First-principles data

With r²SCAN, we obtain for hexagonal Mg2CoSn (P6_3/mmc, #194) (-1% uniaxial deformation along [11-20]) a mean transverse strain of 0.318 %.

Calculations on tetragonal RhPdAs (P4/nmm, #129) with SOGGA11 yield a bulk modulus of 149 GPa.

Calculations on orthorhombic HfSnO4 (Cmmm, #65) (-3% biaxial strain parallel to (001)) with HSE06+BSE yield a refractive index at 589 nm with excitons of 2.067.

With PET-MAD-S 1.6+D3(BJ) (machine-learned potential), we obtain for hexagonal NaBrF2 (P6_3/mmc, #194) a formation energy of -1.9 eV/atom.

Calculations on monoclinic Ta5Ru (C2/m, #12) (-1.5% uniaxial deformation along [010]) with HSE06 yield a volume of 17 Å³/atom.

Calculations on orthorhombic K2Ag2TiSe4 (C222, #21) with PBEsol+DMFT yield a theoretical band gap of 1.4 eV.

Experimentally, Au (P63/mmc) has a = 2.9, c = 4.88 Å (diffraction). Experimentally, Au (ccp, Fm-3m) has a density of 19.32 g/cm³ (293 K). With r²SCAN, we obtain for hcp Au (P6_3/mmc, #194) (initial structure: hcp) a density of 18.62 g/cm³, a mean distance to the nearest neighbour of 2.885 Å, a lattice constant a of 2.885 Å, a lattice constant c of 4.872 Å and a shortest distance from Au to another atom of 2.885 Å.

Experiment gives MgTi2O5 (Cmcm) a = 3.745, b = 9.728, c = 9.99 Å (diffraction, on the paper's own axes) and a density of 3.58 g/cm³. With HSE06, we obtain for karrooite (MgTi2O5) (Cmcm) a lattice constant a of 3.716 Å, a lattice constant b of 9.701 Å, a lattice constant c of 10.00 Å, a density of 3.684 g/cm³, a mean distance to the nearest neighbour of 1.879 Å and a mean distance from Ti to its 6 nearest neighbours of 1.968 Å.

Calculations on tetragonal Cs2Na2SeTe (P4mm, #99) with LDA yield a static dielectric constant of 9.

Calculations on trigonal ordered ZnS0.5Te0.5 (P3m1, #156) (-1.5% uniaxial deformation along [0001]) with N12 yield an energy relative to the unstrained cell of 2.003 meV/atom and a uniaxial stress, positive in tension of -1.599 GPa.

With PBEsol, we obtain for hexagonal SrHOI (P6_3mc, #186) (under an applied pressure of 1.5 GPa) a volume of 21 Å³/atom.

Calculations on trigonal K2CuIrH6 (P-3m1, #164) (+0.5% biaxial strain parallel to (0001)) with r²SCAN yield an energy relative to the unstrained cell of 0.122 meV/atom and a mean in-plane stress, positive in tension of 0.280 GPa.

With HSE06, we obtain for HfSn2 (Cmcm) (-2.25% biaxial strain in the (001) plane, other dimensions held) a lowest optical phonon at the zone centre (negative if imaginary) of 70.02 cm⁻¹.

Calculations on Ti2W3N5 (P-6m2) with r²SCAN yield a formation energy of -1.0 eV/atom.

Calculations on VPt2S6 (C2/m) (on the lattice of SnPt2S6) with r²SCAN+D3(BJ) yield a mean distance to the nearest neighbour of 2.405 Å and a mean distance from the V site to its 6 nearest neighbours of 2.426 Å.

Calculations on tetragonal Cs2H2S (I4/mmm, #139) with HSE06 yield a formation energy of -0.6 eV/atom.

With SCAN+rVV10, we obtain for monoclinic Y2LuF3Br6 (C2/m, #12) a hole mass (harmonic mean over directions) of 1.743 m_e.

With r²SCAN, we obtain for monoclinic MgSnN2 (Cm, #8) (fixed MgGeN2 cell) a lowest optical phonon at the zone centre (negative if imaginary) of 78.91 cm⁻¹, a mean electronic relative permittivity of 5.291 and a long-wavelength refractive index (mean over directions) of 2.300.

Calculations on monoclinic CaZn2Ge2 (C2/m, #12) (fixed SrZn2Ge2 cell) with HSE06 yield a density of states within about 0.2 eV of the Fermi level of 0.090 states/eV per atom.

When unstrained PbSnS3 (orthorhombic, Pnma) is measured, the band gap is 1.05 eV. With HSE06, we obtain for PbSnS3 (C2/m) (on the lattice of BaSnS3) a theoretical band gap of 1.3 eV.

With LDA, we obtain for orthorhombic NbW3CN3 (Pmm2, #25) a density of states within about 0.2 eV of the Fermi level of 0.379 states/eV per atom.

In experiments on unstrained HfSi (Pnma), the volume is 16.97 Å³/atom (diffraction). With PBEsol, we obtain for FeB-type HfSi (+0.5% biaxial strain parallel to (100)) a volume of 17 Å³/atom.

With HSEsol+SOC, we obtain for monoclinic MgCd2HgS2Se2 (Pm, #6) a volume of 26 Å³/atom.

With PET-OMat-S (machine-learned potential), we obtain for rhombohedral Ti2MnB6 (R-3m, #166) a formation energy of -0.7 eV/atom.

With PBEsol, we obtain for tetragonal ordered InAs0.5Sb0.5 (P4/nmm, #129) a lowest optical phonon at the zone centre (negative if imaginary) of 30.65 cm⁻¹.

Calculations on monoclinic La3YIn4S12 (Pm, #6) with PBEsol yield a static dielectric constant of 25.

With r²SCAN, we obtain for tetragonal GaAl4P2As3 (I-4m2, #119) (+0.75% uniaxial deformation along [110]) a theoretical band gap of 1.8 eV.

Calculations on cubic NbNiCd (F-43m, #216) with PBEsol yield a theoretical band gap of 0.0 eV.

Calculations on monoclinic YSeO3F (P2_1/m, #11) (-0.75% uniaxial deformation along [100]) with evGW0@PBEsol yield a theoretical band gap of 6.7 eV.

Calculations on monoclinic Pb6SSe5 (C2/m, #12) with PET-OMAD-S (machine-learned potential) yield a bulk modulus of 48 GPa.

With r²SCAN, we obtain for triclinic Ta2W2Ti (P-1, #2) a density of states within about 0.4 eV of the Fermi level of 0.992 states/eV per atom and a highest zone-centre vibration of the computed cell of 268.4 cm⁻¹.

In experiments on BN (hexagonal, P63/mmc), the band gap is 5.97 eV (bulk). Calculations on hexagonal BN (P6_3/mmc, #194) (starting from the NiAs-type structure) with HSE06 yield a theoretical band gap of 2.6 eV.